Crystal & Symmetry & Case & Functional & Remark & Top optical phonon [cm-1] & experiment \\
\hline
2H-CuAlO2 & P63/mmc & -0.8% biaxial strain in the (10-10) plane & MACE-MPA-0 (machine-learned potential) & without LO-TO splitting & 778 & unstrained CuAlO2 (delafossite, R-3m): highest zone-centre phonon = 767 cm⁻¹ (powder, Raman spectroscopy) \\
delafossite ScCuO2 & R-3m, No. 166 & (11-20) in-plane biaxial strain of +1.5% & HSE06 & without LO-TO splitting & 674 & - \\
Ca2Pd2Zn & Immm, No. 71 & - & PBEsol & without LO-TO splitting & 213 & - \\
SiTe2 & Ibam & -0.75% biaxial strain in the (001) plane & vdW-DF3-opt1 & without LO-TO splitting & 391 & - \\
In2AlGaB2N6 & P1, No. 1 & at 4.5 GPa & PBEsol & without LO-TO splitting & 1294 & - \\
orthorhombic LaInO3 & Pnma, No. 62 & -2.25% [100] uniaxial strain, lateral dimensions fixed & PBEsol & without LO-TO splitting & 619 & - \\
CsKWO2F4 & Cm, No. 8 & (001) in-plane biaxial strain of +1.5% & PBEsol & without LO-TO splitting & 860 & - \\
Zn2PbO4 & Cmmm, No. 65 & - & PBEsol & without LO-TO splitting & 559 & - \\
SnPtS2Se2 & C2/m, No. 12 & -1.6% uniaxial deformation along [001] & HSE06+D3(BJ) & without LO-TO splitting & 349 & - \\
D03 Cu3Al & - & +1% uniaxial deformation along [001] & EAM (force field) & without LO-TO splitting & 268 & - \\
Hf4NiSi & I422, No. 97 & - & PBEsol & without LO-TO splitting & 353 & - \\
MoSi2-type Ti2Pd & I4/mmm & -0.75% uniaxial strain along [100] & LDA & without LO-TO splitting & 325 & - \\
Co2N & Pnnm, No. 58 & shear strain of +3.6% between the [001] and [100] directions & r2SCAN & without LO-TO splitting & 620 & - \\
Sc4PSb3 & Cmmm, No. 65 & - & LDA & without LO-TO splitting & 280 & - \\
NiPtCuAl & Pmmm, No. 47 & using the AgPtCuAl cell parameters & PBEsol & without LO-TO splitting & 227 & - \\
Mo6GaSb & Pm-3, No. 200 & - & PBEsol & without LO-TO splitting & 254 & - \\
B3N2As & C222 & - & PET-MAD-S 1.6 (machine-learned potential) & without LO-TO splitting & 1055 & - \\
D022 NbAl3 & I4/mmm & -2.4% biaxial strain in the (110) plane & MACE-MPA-0 (machine-learned potential) & without LO-TO splitting & 419 & - \\
WZ InP & - & -0.75% uniaxial deformation along [1-100] & r2SCAN & without LO-TO splitting & 333 & unstrained InP (zinc blende (B3), F-43m): highest zone-centre phonon = 306.9 cm⁻¹ (confocal micro-Raman) \\
ZnSe & R3m, No. 160 & - & PET-MAD-S 1.6 (machine-learned potential) & without LO-TO splitting & 244 & ZnSe (zinc blende, F-43m): highest zone-centre phonon = 205 cm⁻¹ (powder, 300 K, Raman scattering) \\
Sc6WO12 & R-3, No. 148 & shear strain of +1.8% between the [1-100] and [0001] directions & PBEsol & without LO-TO splitting & 824 & - \\
NaLi2O9 & Imm2 & - & r2SCAN & without LO-TO splitting & 1103 & - \\
RbKAg2Te2 & P-3m1 & - & r2SCAN & without LO-TO splitting & 133 & - \\
LaRuNAs & P4/nmm, No. 129 & - & PBEsol & without LO-TO splitting & 643 & - \\